Within r2SCAN+rVV10, a (100)-oriented surface of K2GeSe4 in #14 is found to have a surface energy γ of 0.17 J m-2.
Within r2SCAN+rVV10, Y2Te5O13 in #2 is found to have a depth of the in-gap state of the self-trapped hole of 1.37 eV and an EST (hole) of 0.49 eV.
the lithium palladium oxide Li2PdO3 in #12 was studied in r²SCAN, where its mean atomic volume equals 9.0 Å3/atom.
Cd2OTe in #122 was studied in HSEsol, where its calculated direct band gap equals 0.61 eV, its D_calc equals 6.66 g cm⁻³ and its formation energy with respect to competing phases equals 117 meV/atom.
An isolated Ge solute atom in Zr4BN3 in #221 was studied in r²SCAN, where its germanium heat of solution equals 1.65 eV, its solution enthalpy ΔH_sol of Ge at the solid solubility limit equals 3.57 eV and its relaxation volume of the Ge solute equals 16.9 Å3.
ZnGaAsS in #160 was studied in HSE, where its valence-band Nv*K* at the HSE06 level equals 1.5, its HSE06 hole effective mass along the lightest direction equals 0.21 m_e, its mh* in the heaviest direction (HSE06) equals 2.42 m_e, its minimum same-k energy spacing between the topmost valence band and the next near the valence band maximum in HSE06 equals 0.20 eV, its assured valence-band Fermi surface complexity factor Nv*K* from HSE06 equals 1.5 and its assured HSE06 hole DOS effective mass equals 0.39 m_e.
Within derived from HSE06, and from the study of doping limits (r2SCAN+rVV10, against HSE06's band edges), Cd4TeSe3 in #121 is found to have an energy difference between the n-type and p-type doping limits of 2.29 eV.
Within HSE, Cu2ZnIn2S5 in Cm is found to have a magnetic moment of 0.00 μ_B/atom.
Within r²SCAN, Sr2Pt4SiAs2 in I-4m2 is found to have a D_calc of 10.34 g cm⁻³, a formation energy with respect to competing phases of 141 meV/atom, a cohesive energy of the solid of 4.97 eV atom⁻¹ and a DOS(EF) of 0.53 per eV per atom.
Within r²SCAN, a (211)-oriented surface of Rh-Pt compound Rh5Pt4 in #139 is found to have a surface energy γ of 2.23 J m-2.
Within r2SCAN's bands with HSE06's correction to the gap (with spin-orbit coupling), the calcium bismuth oxide CaBi2O6 in #162 (temperature: 300, carriers: electrons, doping: 19) is found to have a calculated Eg (with SOC) of 2.85 eV.
Within r²SCAN, the tantalum gallium carbide Ta4GaC3 in #194 is found to have a D_calc of 13.58 g cm⁻³, a formation energy with respect to competing phases of -8 meV/atom, a cohesive energy of the solid of 7.85 eV atom⁻¹ and a DOS(EF) of 0.30 per eV per atom.
Within r²SCAN, the hafnium titanium nitride HfTi3N4 in #65 is found to have a magnetic moment of 0.00 μ_B/atom.
Within band alignment in G0W0 (on r2SCAN's bands), a (001)-oriented surface of dipotassium tungstate (K2WO4) in #12 (remark: about 2.0 eV more on a face of like energy) is found to have a G₀W₀ band-edge margin for HER at pH 7 of 2.83 eV.
the strontium silver scandium oxide Sr2AgScO4 in #14 was studied in r²SCAN, where its D_calc equals 4.87 g cm⁻³, its formation energy with respect to competing phases equals 67 meV/atom and its cohesive energy of the solid equals 5.41 eV atom⁻¹.
Within the study of a defect (r2SCAN, against HSE06's band edges, with one trapped carrier's self-interaction removed), Mg_Y in barium yttrium oxide Ba2Y2O5 in #12 is found to have a formation energy of the defect with the Fermi level at mid-gap, under growth conditions that favour it of 0.67 eV.
Hg5Br2 in C2/m was studied in r2SCAN+rVV10, where its magnetic moment equals 0.00 μ_B/atom.
Within the study of adsorption in HSE06 (starting from r2SCAN's structures), a (40-1)-oriented surface of Mg-Zr compound Mg4Zr in #12 is found to have an Ead of H using HSE06 of -0.62 eV, an Ead of S using HSE06 of -2.59 eV and an E_ads(H) − E_ads(S) (HSE06) of 1.98 eV.
Within r2SCAN+rVV10, layered LiRhO2 is found to have a magnetic moment of 0.00 μ_B/atom.
Within the study of adsorption in HSE06+D4 (starting from r2SCAN's structures), a (130)-oriented surface of beryllium hafnium nitride BeHf6N4 in #63 is found to have an O adsorption energy (HSE06+D4) of -3.25 eV.
A neutral Se vacancy in Ag2ZnSiSe4 in I-4 was studied in r2SCAN+rVV10, where its vacancy-induced change in total magnetic moment equals 0.00 μ_B.
Within r²SCAN, strontium magnesium tungstate (Sr2MgWO6) in #14 is found to have a D_calc of 6.43 g cm⁻³, a formation energy with respect to competing phases of -55 meV/atom and a cohesive energy of the solid of 6.05 eV atom⁻¹.
the lanthanum nickel iridium oxide La2NiIrO6 in #14 (element: Ir) was studied in PBEsol+U+V (U and V by linear response), where its maximum local magnetic moment (PBEsol+U+V) equals 1.70 μ_B.
Within HSE, YBiO3 in R3c is found to have a calculated direct band gap of 4.46 eV. Experimentally, YBiO3 (defective fluorite-type cubic, Fm-3m) has a smallest direct gap of 3.6 eV (film, spectroscopic ellipsometry and optical transmission).
silver molybdate (Ag2MoO4) in #227 was studied in a search for surface states (r2SCAN) (remark: may differ on a face or cut of like energy), where its calculated surface Eg with a semi-local functional equals 2.36 eV.
Neutral V_O in Ruddlesden–Popper K2SrTa2O7 (O-rich) was studied in r²SCAN, where its formation energy E_f equals 5.07 eV.
Mn6Fe7 in R3m was studied in r²SCAN, where its shear elastic modulus equals 80 GPa and its elastic modulus (E) equals 194 GPa.
Au8In2Al in Immm was studied in r²SCAN, where its E_f equals -0.18 eV atom⁻¹.
the yttrium uranium nitride Y5UN6 in #12 was studied in GGA-PBEsol, where its E_f equals -1.81 eV atom⁻¹.
Within r2SCAN+rVV10, Mg2GeO4 in Imma is found to have a shear elastic modulus of 101 GPa and an elastic modulus (E) of 251 GPa. Measurements on Mg2GeO4 (spinel, Fd-3m) find a shear modulus of 110 GPa (single crystal, 298 K).
Within r²SCAN, CuZr24W7N48 in Cm is found to have a magnetic moment of 0.00 μ_B/atom.
the magnesium cadmium zinc sulfide Mg2CdZnS4 in #31 was studied in HSE, where its calculated Eg equals 3.55 eV.